1. zincblende Si0.5Ge0.5, uniaxial strain ∥ [111]: -2%: Tersoff (force field) cell volume per atom 21.0 Å^3/atom
2. cubic Laves phase CaPt2: PW91 DOS within ~0.2 eV of E_F 0.701 states/eV per atom
3. Sr3ZrTi2O9 (space group P-3m1), biaxial ε_∥ = +0.75%, (11-20) plane: GGA-PBEsol (remark: doubtful) directional harmonic mean hole mass ⟨1/m_h*⟩⁻¹ 1.178 m_e
4. GaAlBN3 (space group P3m1), at 4.5 GPa: GGA-PBE volumetric strain -2.033 %
5. SnGe2S3 (space group P-3m1): GGA-PBEsol crystallographic density D_x 4.860 g/cm^3, average distance from each atom to its closest neighbor 2.713 Å, length of lattice vector a 3.863 Å, c lattice constant 9.523 Å, S-site bond length averaged over the 6 nearest neighbours 2.739 Å
6. yttrium orthotantalate (space group P-4m2), under 1.5 GPa pressure: SevenNet-l3i5 (machine-learned potential) cell volume per atom 11.5 Å^3/atom [lab value: YTaO4 (P2/c) at ambient pressure: volume 12.21 Å³/atom (diffraction)]
7. ordered Hf0.125Ti0.875Si (space group Pm): PET-OMat-S (machine-learned potential) (remark: without LO-TO splitting) highest-frequency Γ mode without LO–TO splitting 446 cm⁻¹
8. C14 Laves phase NbFe2 (space group P63/mmc): PW91 magnetic moment per atom 0.70 μB per atom